DFT results

Crystal & Space group & System & Theory & Remark & Result & expt. \\
\hline
Cu₈Ru & I4/mmm & at 9 gigapascals & HSE06 & - & average DOS within approximately ±0.2 eV of the Fermi level 0.380 states/eV per atom & - \\
MnTi₃Mo₂ & R-3m & - & SevenNet-l3i5 (machine-learned potential) & - & bulk modulus 149 GPa & - \\
Cs2GeCl5I & I4mm & +0.75% biaxial strain in the (110) plane & PET-OMAD-S (machine-learned potential) & - & volume 32.0 Å3/atom & - \\
Ni₅Ta & P-62m & using the VNi₅ cell parameters & HSE06 & - & computed bandgap energy 0.00 eV & - \\
Hf₂N & P-3m1 & - & MACE-MPA-0 (machine-learned potential) & without LO-TO splitting & highest optical phonon frequency at Γ 451 1/cm & - \\
CuAgPt & I4mm & - & PBEsol & - & volume 14.3 Å3/atom & - \\
ZnCu₂SiS₂Se₂ & Fmm2 & at 2 gigapascals & HSE06 & - & a 7.497 Å; lattice parameter b 7.637 Å; c-axis lattice parameter 10.80 Å; mass per unit volume 4.753 g/cm3; nearest-neighbor distance averaged over all atoms 2.241 Å; minimum first-shell coordination distance d_min of Si 2.150 Å & - \\
BeCd₂SeTe₂ & P3m1 & - & HSE06 & - & computed min. direct gap 1.446 eV & - \\
NiAs-type NbS & - & +1.5% (10-10) biaxial strain & MACE-MPA-0 (machine-learned potential) & without LO-TO splitting & highest optical phonon frequency at Γ 361 1/cm & - \\
Al₂Ga₃AsSb₄ & R3m & -2.4% uniaxial strain parallel to [0001] & PBEsol & - & average DOS within approximately ±0.2 eV of the Fermi level 0.053 states/eV per atom; energy relative to the unstrained structure 4.820 meV per atom; uniaxial stress (+ tensile, − compressive) -2.297 GPa & - \\
YSbO₃ & R3m & at 1.5 gigapascals & LDA & - & volume 16.4 Å3/atom & - \\
CdHgS₂ & Cm & - & HSE06 & - & computed bandgap energy 1.19 eV & - \\
ZrSSe & P-3m1 & - & HSE06+D3(BJ) & - & formation energy from the elements -1.70 eV atom⁻¹ & - \\
ZrCdGa2 & P4/mmm & - & PBEsol & - & bulk modulus 105 GPa & - \\
AuCaBa₃ & Pm-3m & - & vdW-DF-cx & - & bulk modulus 24 GPa & - \\
InAl2NSb2 & Cm & - & PET-OMat-S (machine-learned potential) & - & wavenumber of the lowest-lying optical phonon at the Brillouin zone centre (negative if imaginary) 26.81 1/cm & - \\
Pd₅Rh & P4/mmm & -3% (100) biaxial strain & PET-OMat-S (machine-learned potential) & - & wavenumber of the lowest-lying optical phonon at the Brillouin zone centre (negative if imaginary) 71.26 1/cm & - \\
Ga₃InN₂As₂ & P3m1 & - & PET-OMat-S (machine-learned potential) & without LO-TO splitting & highest optical phonon frequency at Γ 560 1/cm & - \\
AuMnTiHf & P4mm & - & HSE03 & without LO-TO splitting & highest optical phonon frequency at Γ 307 1/cm & - \\
SnZrBa₂O₆ & I4/m & - & revPBE0 & - & computed min. direct gap 6.750 eV & BaZr0.5Sn0.5O3 (alloy, Pm-3m): band gap 4.2 eV (UV-vis diffuse reflectance at room temperature) \\
Al₂Ga₂P₃Sb & R3m & +2.25% [0001]/[1-100] shear strain & LDA & - & energy relative to the unstrained structure 1.332 meV per atom; shearing stress (τ) 0.879 GPa & - \\
LuYSi₂O₇ & C2 & - & HSE06 & - & formation energy from the elements -3.42 eV atom⁻¹ & - \\
LiK2BiCl6 & R3 & - & PBEsol+D3(BJ) & doubtful & formation energy from the elements -1.72 eV atom⁻¹ & - \\
Ir & - & +1.6% uniaxial strain parallel to [110] & HSE06 & - & computed bandgap energy 0.00 eV & unstrained Ir (Fm-3m): band gap 0 eV (a metal, no gap) \\